Computed values

Calculations on monoclinic Sr$_{2}$ZrPbO$_{6}$ [Pm, monoclinic] with SevenNet-0 (machine-learned potential) (remark: without LO-TO splitting) yield a top zone-centre optical mode of 710 1/cm.
Experimentally, BN (hexagonal (h-BN), P63/mmc) has a smallest direct gap of 6.45 eV (film, doped, 300 K, photocurrent excitation spectroscopy). With r2SCAN+rVV10, we obtain for r-BN (ε$_{biax}$ = +2% in the (0001) plane) a calculated lowest direct bandgap of 5.215 eV.
With CHGNet 0.3.0 (machine-learned potential), we obtain for trigonal Ni$_{2}$Ga$_{2}$Sn [P$\bar{3}$m1, trigonal] (ε$_{biax}$ = -1.5% in the (0001) plane) (remark: without LO-TO splitting) a top zone-centre optical mode of 192 1/cm.
As measured, MnPtF6 (R-3) has a volume of 13.30 Å³/atom (diffraction). With DFT-PBEsol, we obtain for MnPtF6 [R-3] a cell volume per atom of 13.8 Å³/atom.
With DFT-PBEsol, we obtain for triclinic In$_{2}$AlGaB$_{2}$P$_{6}$ [P1, triclinic] a calculated lowest direct bandgap of 0.611 eV.
With optB88-vdW, we obtain for Cu3Sc3SeS5 [P31m] (remark: doubtful) an electron effective mass of 1.27 mₑ.
Calculations on CaInAlTe4 [P4/nbm] with MACE-MPA-0 (machine-learned potential) yield a cell volume per atom of 34.4 Å³/atom.
With WC, we obtain for L21 GdPd$_{2}$In (+2% (001) biaxial strain, out-of-plane dimension fixed) a density of electronic states g(E) within roughly 0.2 eV on either side of the Fermi level of 0.582 states/eV per atom, an average band velocity magnitude at E$_{F}$ of 6.112 10⁵ m/s, a spin polarization around the Fermi energy of -1.87 % and a largest atomic spin magnetic moment of 6.986 Bohr magnetons.
With PET-OMAD-S (machine-learned potential), we obtain for monoclinic Cu$_{2}$Al$_{2}$SeS$_{3}$ [C2, monoclinic] (+2% [010] uniaxial strain) a strain energy per atom of 1.256 meV atom⁻¹ and a tension-positive uniaxial stress of 1.106 GPa.
With DFT-PBEsol, we obtain for rhombohedral PdPbCl$_{6}$ [R$\bar{3}$m, rhombohedral] an E$_{form}$ of -0.71 eV atom⁻¹.
With MACE-MPA-0 (machine-learned potential), we obtain for SrIrNiP2 [I-4m2] a lowest Γ-point phonon frequency excluding acoustic modes (imaginary reported as negative) of 76.61 1/cm.
With DFT-PBEsol, we obtain for trigonal SiGe [P$\bar{3}$m1, trigonal] (ε$_{biax}$ = +0.75% in the (0001) plane) a cell volume per atom of 21.5 Å³/atom.
With r2SCAN+rVV10+SOC, we obtain for orthorhombic TaNbP$_{2}$ [Pmm2, orthorhombic] (ε$_{biax}$ = +0.75% in the (010) plane) a calculated band gap of 0.00 eV.
Calculations on orthorhombic Y$_{3}$GaSe$_{2}$ [Immm, orthorhombic] (ε$_{biax}$ = +1% in the (001) plane) with PET-OMAD-S (machine-learned potential) yield a lowest Γ-point phonon frequency excluding acoustic modes (imaginary reported as negative) of 86.66 1/cm.
With DFT-r2SCAN, we obtain for TaNbCSn [P-3m1] a 300 K lattice-scattering resistivity in the basal plane of 13.96 uOhm cm, a phonon-limited resistivity along the c axis at 300 K of 32.07 uOhm cm, an electron-phonon coupling parameter of 0.470 and an electron mean free path (EMFP) at 300 K of 7.053 nm.
With DFT-r2SCAN, we obtain for tetragonal BaCu$_{2}$O$_{2}$ [I4$_{1}$/amd, tetragonal] a static dielectric constant κ of 14.7.
Calculations on Zn5STe4 [I-4] with DFT (LDA) yield an E$_{form}$ of -0.51 eV atom⁻¹.
With DFT-r2SCAN, we obtain for monoclinic Cd$_{3}$HgSb$_{4}$AsP$_{3}$ [Cm, monoclinic] a density of 6.823 g/cm^3, a nearest-neighbor distance averaged over all atoms of 2.739 Å, an a of 12.36 Å, a b of 7.627 Å, a unit-cell parameter c of 7.231 Å and a cell angle beta (conventional cell) of 121.6 degrees.
Calculations on orthorhombic Y$_{2}$SeSCl$_{2}$ [Pmm2, orthorhombic] with r2SCAN+D3(BJ) yield a calculated band gap of 2.95 eV.
Calculations on beta-GaN with GFN1-xTB (tight binding) yield an energy difference ΔE with respect to the wurtzite phase of -10.84 meV atom⁻¹.
Calculations on Mg3Sc4Ru [P4/mmm] with DFT-HSE06 yield a calculated band gap of 0.00 eV.
Calculations on monoclinic La$_{6}$As$_{2}$SbBi$_{3}$ [C2/m, monoclinic] (under 6 GPa) with rMGGAC yield a density of electronic states g(E) within roughly 0.4 eV on either side of the Fermi level of 0.145 states/eV per atom.
With PBEsol+DMFT, we obtain for trigonal Ti$_{6}$O [P$\bar{3}$1m, trigonal] (+2% [11$\bar{2}$0] uniaxial strain) a maximum long-time d-shell magnetic moment in the paramagnetic phase of 0.122 Bohr magnetons, a largest instantaneous d-shell magnetic moment of 1.653 Bohr magnetons and a quasiparticle mass enhancement of 1.251.
With DFT-r2SCAN, we obtain for orthorhombic W$_{3}$Zn$_{2}$CdAl$_{6}$ [Fmmm, orthorhombic] (remark: without LO-TO splitting) a top zone-centre optical mode of 398 1/cm.
As measured, unstrained NbAs2 (C2/m) has a volume of 18.01 Å³/atom (295 K, diffraction). Calculations on monoclinic NbAs$_{2}$ [C2/m, monoclinic] (ε$_{biax}$ = +1.5% in the (001) plane) with optPBE-vdW yield a cell volume per atom of 19.1 Å³/atom.
With DFT-HSE06, we obtain for tetragonal Y$_{2}$CuAgC [P4/mmm, tetragonal] a cell volume per atom of 19.1 Å³/atom.
Calculations on Hf2Mo [I4/mmm] (on the lattice of Nb2Mo) with DFT-HSE06 yield a density of electronic states g(E) within roughly 0.2 eV on either side of the Fermi level of 1.007 states/eV per atom and an average band velocity magnitude at E$_{F}$ of 4.383 10⁵ m/s.
With r2SCAN+D3(BJ), we obtain for trigonal Zr$_{3}$PtSe$_{8}$ [P$\bar{3}$m1, trigonal] (under 6 GPa) an a of 3.676 Å, a unit-cell parameter c of 22.23 Å, a density of 7.024 g/cm^3, a nearest-neighbor distance averaged over all atoms of 2.608 Å, a shortest Pt–neighbor distance in the first coordination shell of 2.484 Å and a first-shell Pt bond distance (max.) of 2.484 Å.
With DFT-HSE06, we obtain for monoclinic K$_{2}$NiF$_{2}$Br$_{2}$ [C2/m, monoclinic] a lowest Γ-point phonon frequency excluding acoustic modes (imaginary reported as negative) of 66.92 1/cm.
Experimentally, unstrained GeO2 (rutile, P42/mnm) has a highest zone-centre phonon of 870 cm⁻¹ (single crystal, nonpolarized backscattering Raman). Calculations on GeO2 [Pna21] (+1% uniaxial strain along [100], other dimensions held) with DFT-PBEsol (remark: without LO-TO splitting) yield a top zone-centre optical mode of 909 1/cm.
With DFT-PBEsol, we obtain for Sc3S2 [R-3m] a cell volume per atom of 18.9 Å³/atom.
With DFT-HSE06, we obtain for hexagonal NbRu$_{5}$ [P$\bar{6}$2m, hexagonal] a density of electronic states g(E) within roughly 0.2 eV on either side of the Fermi level of 0.777 states/eV per atom, a Voigt–Reuss–Hill shear modulus of 165.0 GPa, a Hill-averaged Young's modulus of 421.6 GPa, a stiffness matrix element C11 of 521.2 GPa, a stiffness matrix element C12 of 225.4 GPa and a stiffness matrix element C13 of 189.9 GPa.